First-principles data

[r2SCAN meta-GGA] ordered ZnS₀.₈Se₀.₂ (I4̄m2), -2.4% biaxial strain in the (001) plane: volume per atom = 19.7 Å³ per atom
[PET-OMAD-S (machine-learned potential)] ordered Sn₀.₂₅Si₀.₇₅O₂ (P2/m), +1.5% uniaxial strain along [001]: volume per atom = 8.9 Å³ per atom
[SevenNet-l3i5 (machine-learned potential)] In₂GaAlO₆ (P6̄m2), at 2 GPa: volume per atom = 11.5 Å³ per atom
[r2SCAN meta-GGA] Lu₄IrCuZn₂ (R3̄m): volume per atom = 19.6 Å³ per atom
[DFT (PBE)] Mg₂SnSiN₄ (I4̄), +1.5% uniaxial strain along [100]: volume per atom = 12.7 Å³ per atom
[MACE-MPA-0 (machine-learned potential)] ZnSn2GeO4 (Cm): volume per atom = 17.0 Å³ per atom
[PET-OMat-S (machine-learned potential)] VW (Pm-3m): volume per atom = 14.7 Å³ per atom
[CHGNet 0.3.0 (machine-learned potential)] C15 TaCo2 (Fd-3m), +2.4% uniaxial strain along [001]: volume per atom = 12.8 Å³ per atom [experiment: unstrained TaCo2 (Fd-3m): volume 12.59 Å³/atom (diffraction)]
[PET-OMAD-S (machine-learned potential)] Pt6SnSi2 (P-62m): volume per atom = 15.4 Å³ per atom
[rVV10] trigonal GST-147: volume per atom = 33.1 Å³ per atom
[DFT (PBE)] Sc₃InAl₂N₆ (P4mm), -0.8% biaxial strain in the (001) plane: volume per atom = 10.8 Å³ per atom
[PET-OMat-S (machine-learned potential)] Mn2SnS4 (Cmmm), -2.4% biaxial strain in the (001) plane: volume per atom = 19.4 Å³ per atom
[PET-MAD-S 1.6 (machine-learned potential)] VWN₂ (Pmm2), at 2.5 GPa: volume per atom = 9.3 Å³ per atom
[PET-OMat-S (machine-learned potential)] PtNi₄Zn₅ (C2/m), +3% uniaxial strain along [100]: volume per atom = 12.7 Å³ per atom
[DFT (PBEsol)] GeBiInTe4 (I-4m2), at 8 GPa: volume per atom = 28.2 Å³ per atom
[MACE-MPA-0 (machine-learned potential)] Pt3NiGeSi3 (Pm): volume per atom = 14.9 Å³ per atom